First-principles data

1. Ge2SeS3 in Pc: HSE06 hybrid DFT computed smallest direct gap 3.28 eV
2. Pt4ZnGa2Ge in P1: r2SCAN meta-GGA mean atomic volume 14.9 Å3/atom
3. SnI2F2 in Cmce: HSE06 with spin-orbit coupling difference between the minimum direct gap and the fundamental gap (HSE06+SOC) 0.02 eV
4. Tl3(BF4)F2 in P-421m: r2SCAN meta-GGA mass density 6.20 g/cm³, cohesive energy of the solid 4.11 eV/atom
5. CuMn2F6 in P21/c: r²SCAN+U shear modulus 30 GPa, modulus of elasticity 80 GPa
6. V4Zn5 in I4/mmm: GGA-PBE mean atomic volume 14.0 Å3/atom; vs experiment: volume 14.22 Å³/atom (diffraction)
7. ZnBeS2 in P3m1: vdW-DF3-opt2 mass density 3.39 g/cm³
8. CrMn3N in P4/mmm: GGA-PBE computed VBM–CBM gap 0.00 eV
9. Lu7AlC2 in Fm-3m: r2SCAN meta-GGA mean atomic volume 22.4 Å3/atom
10. K2TcOCl4 in P4/mmm: r²SCAN+rVV10 formation energy per atom -1.81 eV/atom
11. SrZnOS (strontium zinc oxysulfide) in P6_3mc: r²SCANh mean atomic volume 19.1 Å3/atom
12. Cs2AgRhCl6 in Fm-3m: HSE06 hybrid DFT computed smallest direct gap 2.28 eV
13. AgInCr4Se8 in F-43m: r2SCAN meta-GGA computed smallest direct gap 0.36 eV
14. Ti5Zn4B10 in P3m1: GGA-PBE computed VBM–CBM gap 0.00 eV
15. La13Sm3Mg4Cu4 in R3m: the Hubbard-I limit (on PBEsol, with multiplets scaled to measurement) valence state of the f-block ion (Hubbard-I limit) 3
16. CeNiBN in P4/nmm: r2SCAN meta-GGA (remark: the magnetic order is undecided) magnetization M 0.00 Bohr magnetons per atom
17. NaFe5WO11 in P6_3mc: r²SCAN+U mean atomic volume 11.3 Å3/atom
18. Sr2SeS in R-3m: r²SCANh computed VBM–CBM gap 3.28 eV
19. Cs2AuP7 in P1: r²SCAN+rVV10 magnetization M 0.00 Bohr magnetons per atom
20. NaSrAgC4 in Cmcm: r2SCAN meta-GGA formation energy per atom 0.18 eV/atom
21. Mg3Zr5 in I4/mmm: r2SCAN meta-GGA mass density 4.90 g/cm³, cohesive energy of the solid 4.12 eV/atom, electronic density of states at the Fermi level N(EF) 0.90 per eV per atom
22. K2MnS2 in P4_2/mcm: r2SCAN meta-GGA formation energy per atom -1.29 eV/atom
23. K2CuMnF6 in Cmmm: r²SCAN+U mass density 3.73 g/cm³, energy relative to the most stable decomposition products 13 meV atom⁻¹
24. NaBiO2 in Cc: rev-vdW-DF2 magnetization M 0.00 Bohr magnetons per atom
25. YScPd in P-62m: r2SCAN meta-GGA formation energy per atom -0.64 eV/atom
26. TlFe(SO4)2 in R-3: r²SCAN+U computed smallest direct gap 2.38 eV
27. AlP3O9 (aluminum metaphosphate) in R32: r²SCAN+rVV10 computed smallest direct gap 6.71 eV
28. KLiFeO(PO4) in P21: r2SCAN meta-GGA mean atomic volume 14.2 Å3/atom
29. MnPt3O7 in R-3: r²SCAN+U+rVV10 computed VBM–CBM gap 1.64 eV
30. Fe3Cr8S16 in P-4m2: r2SCAN meta-GGA mean atomic volume 18.1 Å3/atom
31. CaZn2 in Fd-3m: PBEsol, harmonic PBEsol frequency of the lowest zone-center optical mode (imaginary given as negative) 110 cm⁻¹, GGA-PBEsol frequency of the top Gamma-point phonon excluding the LO shift 200 cm⁻¹, PBEsol frequency of the softest cell-doubling mode (negative values denote imaginary modes) 77 cm⁻¹, GGA-PBEsol frequency of the leading phonon instability (negative, 0 if absent) 0 cm⁻¹, maximum phonon frequency (PBEsol) 211 cm⁻¹, centroid of the PBEsol phonon density of states 129 cm⁻¹
32. KNiF4 in Pbam: HSE06 hybrid DFT computed VBM–CBM gap 2.55 eV